In the lab, Ga3Sc (Pm-3m) shows a volume of 17.17 Å³/atom (diffraction). Calculations on L12 Ga3Sc with DFT (r2SCAN) yield a cell volume per atom of 16.9 Å³/atom.
With DFT (r2SCAN), we obtain for a PtThSb3(100) slab in No. 57 a WF of 4.48 eV.
With DFT (r2SCAN), we obtain for half-Heusler ZrFeTe a compression modulus of 147 GPa.
Calculations on Sc4Se3S in No. 164 (spin-orbit: if heavy) with DFT (r2SCAN) yield an electron-phonon resistivity at 300 K along the direction of highest conductivity of 37.96 μΩ cm, a ratio of the largest to the smallest principal resistivity of 2.88, a ρph(77 K) from Ziman's formula (r2SCAN, with any SOC correction) of 6.36 μΩ cm, a phonon-limited TCR at 300 K (r2SCAN, including any SOC correction) of 0.373 % per K, an electron transport relaxation time τtr at 300 K (Drude model, r2SCAN, incl. any SOC correction) of 15.4 fs and a Drude plasma frequency from r2SCAN, SOC-corrected where applicable of 2.56 eV.
Calculations on KTb2AgSe4 in Cmcm with r2SCAN+rVV10 yield a heat of formation of -1.73 eV atom⁻¹.
When SiTe2 (CdI2 type, P-3m1) is measured, the density is 4.39 g/cm³ (pycnometry). Calculations on SiTe2 in No. 217 with DFT (r2SCAN) yield a crystal density of 3.63 g/cc, a formation energy with respect to competing phases of 38 meV atom⁻¹ and a cohesive energy Ec of 3.14 eV atom⁻¹.
With DFT (r2SCAN), we obtain for Sc6As5Se in No. 12 a net spin moment of 0.00 μB per atom.
With DFT (PBEsol), we obtain for MgBiY3Se3 in No. 221 a G-modulus of 32 GPa and an E of 82 GPa.
With DFT (r2SCAN), we obtain for a NiSmBN(110) slab in No. 129 (no spin) a WF of 2.99 eV.
With Boltzmann transport at a constant relaxation time (r2SCAN's bands fitted to HSE06's, without spin-orbit coupling), we obtain for AgReCa2H6 in No. 225 (temperature: 600, bands: hse06, doping: 21) a S (p-type, 10²¹ cm⁻³, 600 K, constant τ) of 271 uV/K, a hole conductivity effective mass at p = 10²¹ cm⁻³ and 600 K of 3.79 m_0, a p-type Fermi surface complexity factor Nv*K* (10²¹ cm⁻³, 600 K) of 3.5, a power factor S²σ at optimal hole doping at 600 K for a relaxation time of 10 fs of 54.7 μW/(cm K²), a p-type PF_max (best axis, 600 K, τ = 10 fs) of 54.7 μW/(cm K²) and a p-type PF_best/PF_worst at 600 K and the optimal doping for the best axis of 1.0.
With Boltzmann equation in r2SCAN+U, we obtain for layered LiCrO2 in R-3m (temperature: 300, grain: 20) a mean phonon Γ/ω at 300 K (r2SCAN+U BTE) of 1.85 % and a relative contribution of phonon coherences to the lattice thermal conductivity at 300 K (BTE, r2SCAN+U) of 1.18 %.
With hybrid DFT (HSE06), we obtain for Ga7InN8 in No. 156 a heat of formation of -0.41 eV atom⁻¹.
With hybrid DFT (HSE06), we obtain for HgMgSb4 in No. 22 a theoretical energy band gap of 0.47 eV.
Calculations on Ti2La2SiO9 in No. 12 with r2SCAN with independent particles and HSE06's gap, at 589 nm yield a birefringence at 589 nm (if below the direct band gap) of 0.109 and a refractive index at 589 nm (for photon energies below the direct gap) of 2.11.
With rev-vdW-DF2, we obtain for Ba2O in P4/nmm a cell volume per atom of 40.0 Å³/atom.
In experiments on V2HgO6 (Pbca), the volume is 11.69 Å³/atom (293 K, diffraction). Calculations on V2HgO6 in No. 12 with r2SCAN+U yield a cell volume per atom of 12.6 Å³/atom.
Calculations on NbLi4O4 in No. 87 with DFT (r2SCAN) yield a polarization contrast in reflectance at 555 nm of 80 points.
Calculations on Ba2Ni2Cu in Cmce with DFT (r2SCAN) yield a cell volume per atom of 22.9 Å³/atom.
Calculations on Ba4As3 in No. 220 with r2SCAN+rVV10 yield a compression modulus of 35 GPa.
With HSE06+D3, we obtain for AuCuBaO4 in No. 12 a cell volume per atom of 15.9 Å³/atom.
With hybrid DFT (HSE06), we obtain for CdPb2S3 in No. 164 (carriers: both) a HSE06 minimum same-k energy spacing from the lowest conduction band to the next near the conduction band minimum (up to 5 eV) of 1.48 eV, a minimum effective mass of holes over all directions at the HSE06 level of 0.23 m_0, a maximum effective mass of holes over all directions with the HSE06 hybrid functional of 0.54 m_0, an assured hole density-of-states effective mass (HSE06) of 0.43 m_0, a HSE06 hole complexity factor of 1.2 and an assured valence-band Fermi surface complexity factor Nv*K* from HSE06 of 1.2.
Experiment gives CrB (orthorhombic, Cmcm) a formation enthalpy of -75.4 kJ/mol, or -0.391 eV/atom. With DFT (PBEsol), we obtain for tetragonal CrB a heat of formation of -0.59 eV atom⁻¹.
With DFT (r2SCAN), we obtain for W4Sc2Si3C3 in No. 12 a compression modulus of 209 GPa.
With r2SCAN+DMFT at 600 K with a fixed double counting, we obtain for MnGe5Te6Se in No. 160 (double counting: fixed, bands: r2scan, kelvin: 600) a relative change in ρ at one-tenth of the assumed scattering rate of 51 %.
Calculations on Zr4Hf8MgLi3N16 in No. 139 with DFT (PBEsol) yield a net spin moment of 0.00 μB per atom.
In experiments on ScNbO4 (monoclinic wolframite-type, P2/c), the band gap is 4.8 eV (powder, UV-vis diffuse reflectance). With hybrid DFT (HSE06), we obtain for ScNbO4 in I41 a theoretical direct band gap of 3.93 eV, a crystal density of 4.71 g/cc and a formation energy with respect to competing phases of 34 meV atom⁻¹.
Calculations on Be14Pd2CoLi in No. 156 with DFT (r2SCAN) yield a net spin moment of 0.00 μB per atom.
Calculations on Ga2SeS2 in Imm2 with r2SCANh yield a cell volume per atom of 22.9 Å³/atom.
With hybrid DFT (HSE06), we obtain for Ga2InN3 in No. 9 a theoretical energy band gap of 1.90 eV.
Calculations on V2TiO4 in No. 62 with r2SCAN+U with independent particles and r2SCAN+U's gap, where absorption reaches 1 per μm yield a photon energy at which the absorption coefficient reaches 1 μm⁻¹ of 1.59 eV.
Calculations on Na2SbBr5 in No. 2 with r2SCAN+rVV10 yield a heat of formation of -1.21 eV atom⁻¹.
Calculations on Ga3Zn3Nb2 in No. 69 with DFT (r2SCAN) yield a G-modulus of 82 GPa and an E of 206 GPa.